{"compound": "IrZrGe", "space_group": "Pnma", "method": "r2SCAN", "volume per atom [Å3/atom]": 16.8}
{"compound": "Sc11Cu4Zn9", "space_group": "Cmmm", "method": "r2SCAN", "volume per atom [Å3/atom]": 17.7}
{"compound": "PbLi2Cs3F9", "space_group": "P-3m1", "method": "r2SCAN", "volume per atom [Å3/atom]": 18.0}
{"compound": "Zn5Pd4Y2", "space_group": "Fmmm", "method": "r2SCAN", "volume per atom [Å3/atom]": 17.8}
{"compound": "CoScTe", "space_group": "F-43m", "method": "r2SCAN", "volume per atom [Å3/atom]": 18.2}
{"compound": "zirconium molybdate (ZrMo2O8)", "space_group": "P-3m1", "expt.": "ZrMo2O8 (C2/c): volume = 13.00 Å³/atom (diffraction)", "method": "r2SCAN", "volume per atom [Å3/atom]": 16.7}
{"compound": "PbCs4F6", "space_group": "R-3c", "method": "r2SCAN", "volume per atom [Å3/atom]": 24.9}
{"compound": "Pu2KF8", "space_group": "C2/m", "method": "r2SCAN", "volume per atom [Å3/atom]": 15.1}
{"compound": "Rh4NdB4", "space_group": "P42/nmc", "method": "r2SCAN", "volume per atom [Å3/atom]": 11.9}
{"compound": "V2TiSrO8", "space_group": "P-3m1", "method": "r2SCAN", "volume per atom [Å3/atom]": 14.6}
{"compound": "Pd2Mg5Y", "space_group": "Immm", "method": "r2SCAN", "volume per atom [Å3/atom]": 21.1}
{"compound": "Sn3GaV12", "space_group": "Pmmm", "method": "r2SCAN", "volume per atom [Å3/atom]": 15.3}
{"compound": "AuNb7", "space_group": "P4/mmm", "method": "r2SCAN", "volume per atom [Å3/atom]": 17.9}
{"compound": "Rb2TiSi6O15", "space_group": "Cc", "expt.": "volume = 14.15 Å³/atom (diffraction)", "method": "r2SCAN", "volume per atom [Å3/atom]": 14.3}
{"compound": "Cu2Co2Ca3As4", "space_group": "P-3m1", "method": "r2SCAN", "volume per atom [Å3/atom]": 19.4}
{"compound": "SnIn2Br6", "space_group": "R3", "method": "r2SCAN+rVV10", "volume per atom [Å3/atom]": 32.4}